DFT results

HSE06 predicts that ordered RbIBr0.5Cl0.5 in Cm has a mean atomic volume of 45.4 Å³ per atom.

BLYP gives Sr2Se3 in I4_1md (under an applied pressure of 1 GPa) a mean atomic volume of 30.0 Å³ per atom.

HSE06+D3(BJ) predicts that SnSr2I6 in C2/m (-1.5% biaxial strain parallel to (001)) has a mean atomic volume of 41.1 Å³ per atom.

PBEsol gives YGaBAs3 in C2221 a mean atomic volume of 21.2 Å³ per atom.

PBEsol+D3(BJ) gives MgZnGeSe2S2 in C2 a mean atomic volume of 21.7 Å³ per atom.

rVV10 gives tin disulfide in R-3m (+3% uniaxial deformation along [1-100]) a mean atomic volume of 23.9 Å³ per atom.

SCAN gives Cd2Mg2CsAs3 in P4mm a mean atomic volume of 27.3 Å³ per atom.

PET-MAD-S 1.6 (machine-learned potential) gives Mg2Hg4TeSSe4 in C2/m a mean atomic volume of 23.4 Å³ per atom.

PET-MAD-S 1.6+D3(BJ) (machine-learned potential) predicts that SnZrSSe3 in P3m1 (under an applied pressure of 2 GPa) has a mean atomic volume of 23.9 Å³ per atom.

TM gives Al6CuRu in Fm-3m a mean atomic volume of 14.1 Å³ per atom.

r2SCAN gives CuZnTiHf in P4mm a mean atomic volume of 16.1 Å³ per atom.

MS1 gives TaNb2 in C2/m (+1.5% uniaxial deformation along [100]) a mean atomic volume of 17.8 Å³ per atom.

MS2 gives BaSrCa2P2O in I4mm a mean atomic volume of 24.5 Å³ per atom.

In the lab, Li2TiF6 (P42/mnm) shows a volume of 10.64 Å³/atom (diffraction). r2SCAN+D3(BJ) gives lithium hexafluorotitanate in P-31m a mean atomic volume of 9.9 Å³ per atom.

r2SCAN+SOC gives RhV2C in R-3m a mean atomic volume of 11.4 Å³ per atom.

MACE-MPA-0 (machine-learned potential) predicts that ordered Sc0.4In0.4Al0.2N in R3m has a mean atomic volume of 11.5 Å³ per atom.

mBEEF predicts that tantalum diarsenide in P4/nmm has a mean atomic volume of 17.1 Å³ per atom.

Experimentally, unstrained LiCoO2 (R-3m) has a volume of 8.04 Å³/atom (298 K, diffraction). r2SCAN gives HT-LCO (+1.2% uniaxial deformation along [1-100]) a mean atomic volume of 8.0 Å³ per atom.

LDA predicts that yttrium scandate in Imma (under an applied pressure of 15 GPa) has a mean atomic volume of 11.1 Å³ per atom.

r2SCAN gives ZnBi2ZrO6 in R3 a mean atomic volume of 13.8 Å³ per atom.

MACE-MPA-0 (machine-learned potential) predicts that PbZnAs2 in I-42d (under an applied pressure of 2 GPa) has a mean atomic volume of 26.4 Å³ per atom.

r2SCAN gives ZnMg5Te6 in P-31m a mean atomic volume of 25.9 Å³ per atom.

LDA gives Cd2InTlF4Cl2 in I4mm (under an applied pressure of 1 GPa) a mean atomic volume of 19.1 Å³ per atom.

optPBE-vdW predicts that AlGa2As3 in Cmc2_1 has a mean atomic volume of 23.9 Å³ per atom.